Calculated properties

Formula & Symmetry & Case & Theory & Remark & Result & measured \\
\hline
Pb3S2Se & Immm, #71 & - & hybrid DFT (HSE06) & - & theoretical minimum direct band gap 0.852 eV & - \\
NbAlPb2O6 & Fm-3m, #225 & at the lattice parameters of Ba2AlNbO6 & hybrid DFT (HSE06) & - & theoretical minimum direct band gap 3.771 eV & - \\
calcite CaCO3 & - & +2.25% (10-10) biaxial strain & MN12-SX & - & theoretical minimum direct band gap 7.225 eV & - \\
Rb3At2IBr3Cl3 & Cm, #8 & - & M11 & - & theoretical minimum direct band gap 7.552 eV & - \\
ordered Sc0.25Ga0.5Al0.25N & I-4, #82 & - & DD-RSH-CAM & - & theoretical minimum direct band gap 4.872 eV & - \\
HfSe2 & R-3m, #166 & - & MS-B86bl & - & theoretical minimum direct band gap 1.594 eV & HfSe2 (1T, P-3m1): smallest direct gap = 2.02 eV (reflectivity) \\
chalcopyrite CuAlS2 & I-42d & - & HISS & - & theoretical minimum direct band gap 3.696 eV & band gap = 3.46 eV (chalcopyrite) \\
Ti2Ge5C7 & R3m & +1.2% biaxial strain in the (0001) plane & hybrid DFT (HSE06) & - & theoretical minimum direct band gap 2.376 eV & - \\
GaCu2LuS4 & I-4, #82 & - & hybrid DFT (HSE06) & - & theoretical minimum direct band gap 2.642 eV & - \\
SnI2 & P3m1, #156 & shear strain of +3.38% between the [0001] and [1-100] directions & DD-RSH-CAM & - & theoretical minimum direct band gap 2.619 eV & SnI2 (layered 2H-PbI2 type (1T) monolayer, P-3m1): band gap = 2.9 eV (monolayer, film, scanning tunnelling spectroscopy) \\
ordered Sr0.25Ba0.75S & P4/mmm, #123 & - & hybrid DFT (HSE06) & - & theoretical minimum direct band gap 3.167 eV & - \\
Sr2AlVO6 & Fm-3m & - & PBE0-1/3 & - & theoretical minimum direct band gap 4.160 eV & - \\
ordered Mg0.25Zn0.75O & Cmmm, #65 & - & PBE0 & - & theoretical minimum direct band gap 3.824 eV & Mg0.25Zn0.75O (alloy, P63mc): band gap = 3.83 eV (film, optical absorption) \\
ZnIn2GeN4 & I-4, #82 & - & hybrid DFT (HSE06) & - & theoretical minimum direct band gap 1.504 eV & - \\
AlYN2 & P3m1, #156 & uniaxially strained by +3% along [1-100] & GW (G₀W₀@r²SCAN) & - & theoretical minimum direct band gap 3.327 eV & - \\
In4CdP4Se & R3m, #160 & - & optB86b-vdW & - & theoretical minimum direct band gap 0.320 eV & - \\
NaLiMgSe2 & P3m1 & on the lattice of NaLiMgS2 & hybrid DFT (HSE06) & - & theoretical minimum direct band gap 3.644 eV & - \\
Ca2BaS3 & P-3m1, #164 & - & hybrid DFT (HSE06) & - & theoretical minimum direct band gap 3.664 eV; hole effective mass m_h* harmonically averaged over directions 0.559 m_e & - \\
PbSnSeTe & Pmm2, #25 & - & hybrid DFT (HSE06) & - & theoretical minimum direct band gap 0.648 eV & - \\
ordered ZnS0.5Se0.25Te0.25 & Cm, #8 & - & M11 & - & theoretical minimum direct band gap 6.926 eV & - \\
AuCl & I4_1/amd, #141 & - & HSE06@PBE & - & theoretical minimum direct band gap 2.357 eV & - \\
ZnCd2Se3 & P3m1, #156 & at the lattice parameters of Cd2ZnS3 & r²SCAN+SOC & - & theoretical minimum direct band gap 1.299 eV & unstrained ZnCd2Se3 (alloy, P63mc): band gap = 1.99 eV (295 K, photoluminescence) \\
ordered LiZnP0.5Sb0.5 & R3m, #160 & - & DFT (PBEsol) & doubtful: the gap is so narrow that the bands may be crossed or inverted & theoretical minimum direct band gap 0.084 eV & - \\
ordered GaAs0.8Sb0.2 & I-4m2, #119 & - & hybrid DFT (HSE06) & - & theoretical minimum direct band gap 0.919 eV; hole effective mass m_h* harmonically averaged over directions 0.122 m_e & - \\